DFT results

Compound	Symmetry	System	Method	Result	lab value
YFeNi4Se8	F-43m	at a pressure of 1.5 GPa	GGA-PBE	unit-cell edge length a 10.44 angstrom; crystal density 5.903 g/cc; avg. NN distance rNN 2.453 angstrom; minimum first-shell distance around Fe 2.443 angstrom; longest Fe bond length in the first coordination shell 2.443 angstrom; relative volume change -2.053 %	-
Zr4MoC5	R-3m	under uniaxial strain of +1.6% in the [0001] direction	r2SCAN meta-GGA	unit-cell edge length a 3.266 angstrom; c 40.77 angstrom; crystal density 6.888 g/cc; avg. NN distance rNN 2.310 angstrom; minimum first-shell distance around Mo 2.244 angstrom; longest Mo bond length in the first coordination shell 2.244 angstrom	-
InTaN2O	C2/m	at a pressure of 6 GPa	GGA-PBEsol	unit-cell edge length a 7.665 angstrom; cell parameter along the b axis 7.786 angstrom; c 5.340 angstrom; crystal density 9.588 g/cc; avg. NN distance rNN 2.042 angstrom; minimum first-shell distance around Ta 2.010 angstrom	-
ordered SnSi1.5Ge0.5C2	R3m	under biaxial strain of +0.5% in the (0001) plane	GGA-PBEsol	unit-cell edge length a 3.434 angstrom; c 42.62 angstrom; crystal density 5.063 g/cc; avg. NN distance rNN 1.997 angstrom; minimum first-shell distance around Ge 2.264 angstrom; longest Ge bond length in the first coordination shell 2.264 angstrom	-
IrCu7	P4/mmm	under uniaxial strain of +0.75% in the [110] direction	GGA-PBEsol	unit-cell edge length a 3.646 angstrom; c 7.142 angstrom; crystal density 11.14 g/cc; avg. NN distance rNN 2.532 angstrom; minimum first-shell distance around Ir 2.570 angstrom; longest Ir bond length in the first coordination shell 2.586 angstrom	-
LuGaO3	P6_3/mmc	under biaxial strain of +0.5% in the (0001) plane	GGA-PBEsol	unit-cell edge length a 3.435 angstrom; c 11.50 angstrom; crystal density 8.275 g/cc; avg. NN distance rNN 1.979 angstrom; minimum first-shell distance around O 1.901 angstrom; longest O bond length in the first coordination shell 1.983 angstrom	unstrained LuGaO3 (phase not stated): density 8.8 g/cm³
ordered PtPdGe0.5Si0.5	Cm	-	r2SCAN meta-GGA	unit-cell edge length a 7.264 angstrom; cell parameter along the b axis 3.956 angstrom; c 13.41 angstrom; crystal density 12.21 g/cc; avg. NN distance rNN 2.454 angstrom; interaxial angle β in the conventional cell 96.60 °	-
TiSiC2	P3m1	-	GGA-PBEsol	unit-cell edge length a 3.247 angstrom; c 5.052 angstrom; crystal density 3.600 g/cc; avg. NN distance rNN 1.916 angstrom	-
Cs2NaScI6	Fm-3m	-	GGA-PBEsol	unit-cell edge length a 11.85 angstrom; crystal density 4.369 g/cc; avg. NN distance rNN 3.142 angstrom	a = 11.917 Å (single crystal, 298 K, single-crystal X-ray diffraction)
rutile GeO2	P4_2/mnm	under uniaxial strain of -0.75% in the [001] direction	GGA-PBEsol	unit-cell edge length a 4.438 angstrom; c 2.865 angstrom; crystal density 6.157 g/cc; avg. NN distance rNN 1.879 angstrom; minimum first-shell distance around O 1.879 angstrom; longest O bond length in the first coordination shell 1.922 angstrom	unstrained GeO2 (rutile, P42/mnm): a = 4.39, c = 2.86 Å; unstrained GeO2 (tetragonal, P42/mnm): density 6.3 g/cm³
Ti4Ni4GeSi3	Pm	at 12 GPa	GGA-PBEsol	unit-cell edge length a 5.990 angstrom; cell parameter along the b axis 3.574 angstrom; c 6.870 angstrom; crystal density 6.584 g/cc; avg. NN distance rNN 2.342 angstrom; minimum first-shell distance around Ge 2.299 angstrom	-
Ba2CuS3	P-6	at a pressure of 6 GPa	GGA-PBE	unit-cell edge length a 7.050 angstrom; c 4.242 angstrom; crystal density 3.950 g/cc; avg. NN distance rNN 2.411 angstrom; minimum first-shell distance around Ba 2.881 angstrom; longest Ba bond length in the first coordination shell 3.001 angstrom	-
FeB3N4	P-6m2	at 0.5 GPa	PBE+D3(BJ)	unit-cell edge length a 2.689 angstrom; c 12.77 angstrom; crystal density 2.997 g/cc; avg. NN distance rNN 1.552 angstrom; minimum first-shell distance around Fe 1.552 angstrom; longest Fe bond length in the first coordination shell 1.552 angstrom	-
Y2Pt2BiSb	R3m	-	GGA-PBE	unit-cell edge length a 4.723 angstrom; c 23.15 angstrom; crystal density 10.01 g/cc; avg. NN distance rNN 2.858 angstrom	-
InAlS3	P6_3/mmc	-	GGA-PBEsol	unit-cell edge length a 3.937 angstrom; c 15.21 angstrom; crystal density 3.872 g/cc; avg. NN distance rNN 2.415 angstrom; minimum first-shell distance around S 2.273 angstrom; longest S bond length in the first coordination shell 2.649 angstrom	-
rock salt SnSe	-	-	r2SCAN meta-GGA	unit-cell edge length a 6.008 angstrom; crystal density 6.054 g/cc; avg. NN distance rNN 3.004 angstrom	a = 6.02 Å (cF8); SnSe (orthorhombic, Pnma): density 6.18 g/cm³